Task: estimate the PBEsol result for the bismuth gallium aluminum nitride BiGa2AlN4 in I-4, tetragonal (remark: doubtful).
Answer: low-frequency dielectric constant 15.0

Q: What does PBEsol give for the rubidium lanthanum selenide RbLaSe2 in R-3m, rhombohedral?
A: The low-frequency dielectric constant is 12.5.

Task: estimate the PBEsol result for YSO in Cm.
Answer: low-frequency dielectric constant 14.4

Task: estimate the PBEsol result for the scandium gallium aluminum oxide ScGaAl2O6 in P-3m1, trigonal (in the ScInAl2O6 lattice).
Answer: low-frequency dielectric constant 18.0

Q: What does PBEsol give for KNaNb2O6 (potassium sodium niobate) in Cm, monoclinic?
A: The low-frequency dielectric constant is 267.5.
Experimentally, KNaNb2O6 (alloy, Amm2) has a static permittivity of 450 (300 K).

Q: What does PBEsol give for SnSiO4 in Cmmm?
A: The low-frequency dielectric constant is 12.9.

Q: What does PBEsol give for NaSbO3 (sodium antimonate) in Cmcm, orthorhombic (remark: doubtful)?
A: The low-frequency dielectric constant is 14.2.

Q: What does PBEsol give for CsMg2Cd2As3 in Pmmm (remark: doubtful)?
A: The low-frequency dielectric constant is 18.6.

Q: What does PBEsol give for the calcium magnesium arsenide CaMg5As4 in P-3m1, trigonal (remark: doubtful)?
A: The low-frequency dielectric constant is 19.3.

Q: What does r2SCAN give for α-Y2Si2O7 in P-1 (+1% uniaxial strain along [001], other dimensions held)?
A: The low-frequency dielectric constant is 13.3.

Q: What does PBEsol give for BaCaBiBr in R-3m?
A: The low-frequency dielectric constant is 11.4.

Task: estimate the PBEsol result for the hafnium zirconium titanium oxide Hf2ZrTiO8 in P-42m, tetragonal.
Answer: low-frequency dielectric constant 31.1

Q: What does r2SCAN give for double perovskite Ba2UZnO6 ((001)-plane biaxial strain: +3%)?
A: The low-frequency dielectric constant is 33.1.